Computed values

Within LDA (VWN), indium(III) telluride [R-3m, No. 166] is found to have a D(E) averaged from about 0.2 eV below to about 0.2 eV above EF of 0.307 states/eV per atom. Within LDA, Zr3NiSi4 [Pm, No. 6] is found to have a D(E) averaged from about 0.2 eV below to about 0.2 eV above EF of 0.504 states/eV per atom. Within PBEsol, CoPt2Ni [R3m, No. 160] is found to have a D(E) averaged from about 0.2 eV below to about 0.2 eV above EF of 1.164 states/eV per atom, an average vF of 3.541 10⁵ m/s, a spin polarization near the Fermi level of -54.72 %, a maximum atom-resolved spin moment of 1.874 μB, a Drude ħω_p (rms average over x, y and z) of 6.715 eV and a basal-plane Drude plasma energy ħω_p of 7.389 eV. Ni2TlSe2 [I4/mmm, No. 139] was studied in PBE, where its D(E) averaged from about 0.2 eV below to about 0.2 eV above EF equals 0.991 states/eV per atom, its Drude ħω_p (rms average over x, y and z) equals 3.814 eV, its basal-plane Drude plasma energy ħω_p equals 4.248 eV, its Drude plasma energy ħω_p along the c axis equals 2.747 eV, its direction-averaged ρλ equals 12.11 10⁻¹⁶ Ω m² and its ρλ perpendicular to the c-axis equals 9.936 10⁻¹⁶ Ω m². In experiments on it, the plasma energy is 4.51 eV (roughly, in the basal plane, with narrow and broad Drude terms together, at 300 K, by optical reflectance, on a single crystal) and the plasma energy is 4.51 eV (single crystal, in the basal plane, 300 K, reflectance). ordered Hf0.75Ti0.25N [Pm-3m, No. 221] (lattice fixed to that of Hf3ZrN4) was studied in TPSS, where its D(E) averaged from about 0.2 eV below to about 0.2 eV above EF equals 0.404 states/eV per atom. Si3C2Ge [Imm2] (-3% biaxial strain in the (001) plane, other dimensions held) was studied in LDA, where its D(E) averaged from about 0.2 eV below to about 0.2 eV above EF equals 0.124 states/eV per atom. Within vdW-DF-C09, WSnS3Se [P3m1, No. 156] is found to have a D(E) averaged from about 0.2 eV below to about 0.2 eV above EF of 0.285 states/eV per atom. Within SCAN, silver (ε = +3.6% along [110], all other strain components zero) (remark: doubtful: the differences between the cells may be largely numerical noise or rounding) is found to have a D(E) averaged from about 0.2 eV below to about 0.2 eV above EF of 0.273 states/eV per atom and an average vF of 14.38 10⁵ m/s. ordered Ta0.2Nb0.8C [R-3m, No. 166] (+3% (0001) biaxial strain) was studied in PBE (remark: doubtful: the k-mesh, or the interpolation on it, may be too coarse), where its D(E) averaged from about 0.2 eV below to about 0.2 eV above EF equals 0.414 states/eV per atom. Within LDA, MnPtGa2 [Fm-3m, No. 225] (lattice fixed to that of MnCoGa2) (remark: doubtful) is found to have a D(E) averaged from about 0.2 eV below to about 0.2 eV above EF of 0.420 states/eV per atom. LiYInP2 [Pmmm, No. 47] (lattice fixed to that of LiYAgP2) was studied in PBE (remark: doubtful: the k-mesh, or the interpolation on it, may be too coarse), where its D(E) averaged from about 0.2 eV below to about 0.2 eV above EF equals 0.340 states/eV per atom. Within PW91, RuNiSi4 [R-3m, No. 166] (P = 12 GPa) is found to have a D(E) averaged from about 0.2 eV below to about 0.2 eV above EF of 0.320 states/eV per atom. CoNiO3 [R-3] (-3% biaxial strain in the (0001) plane) was studied in PBEsol, where its D(E) averaged from about 0.2 eV below to about 0.2 eV above EF equals 0.437 states/eV per atom, its spin polarization near the Fermi level equals 78.30 %, its maximum atom-resolved spin moment equals 0.730 μB and its ⟨σ∥⟩ (tension positive) equals -12.93 GPa. Within LAK, AgPb2 [P6/mmm] is found to have a D(E) averaged from about 0.2 eV below to about 0.2 eV above EF of 0.481 states/eV per atom and an average vF of 8.883 10⁵ m/s. hexagonal rhenium diboride (ε = +2% along [1-100], all other strain components zero) was studied in LDA, where its D(E) averaged from about 0.2 eV below to about 0.2 eV above EF equals 0.214 states/eV per atom. Within r2SCAN, PbSnCdSe3 [I4mm] (at 2 GPa) (remark: doubtful) is found to have a D(E) averaged from about 0.2 eV below to about 0.2 eV above EF of 0.052 states/eV per atom. Within PBE+rVV10L, a sheet of MoReS2Te2 is found to have a D(E) averaged from about 0.2 eV below to about 0.2 eV above EF of 0.483 states/eV per atom. Pt2In3 [P-3m1, No. 164] was studied in MS2 (remark: doubtful: the average over energy may be far from the value at the Fermi level itself, and can even change the other way), where its D(E) averaged from about 0.2 eV below to about 0.2 eV above EF equals 0.222 states/eV per atom. Ni3Fe [Pmmn, No. 59] was studied in r2SCAN, where its D(E) averaged from about 0.2 eV below to about 0.2 eV above EF equals 0.712 states/eV per atom, its spin polarization near the Fermi level equals -62.93 % and its maximum atom-resolved spin moment equals 3.114 μB. When Ni3Fe (phase not stated) is measured, the ordered moment is 2.91 μB (for Fe). Within PBEsol, CdIn2SnO6 [P-6m2, No. 187] (lattice fixed to that of CdIn2GeO6) is found to have a D(E) averaged from about 0.2 eV below to about 0.2 eV above EF of 0.109 states/eV per atom. Ca2Pb3Sn3 [P-4m2] (+1.5% biaxial strain in the (001) plane, other dimensions held) was studied in r²SCAN+rVV10 (remark: doubtful), where its D(E) averaged from about 0.2 eV below to about 0.2 eV above EF equals 0.404 states/eV per atom. Within PBEsol, Cr3Si-type Mo3Pt (remark: doubtful: the average over energy may be far from the value at the Fermi level itself, and can even change the other way) is found to have a D(E) averaged from about 0.2 eV below to about 0.2 eV above EF of 1.065 states/eV per atom. TiN [Fm-3m] (on the lattice of HfN) was studied in PBE, where its D(E) averaged from about 0.2 eV below to about 0.2 eV above EF equals 0.574 states/eV per atom and its average vF equals 5.546 10⁵ m/s. Within PBE, tin [Pm-3m, No. 221] is found to have a D(E) averaged from about 0.2 eV below to about 0.2 eV above EF of 0.595 states/eV per atom and an average vF of 13.03 10⁵ m/s.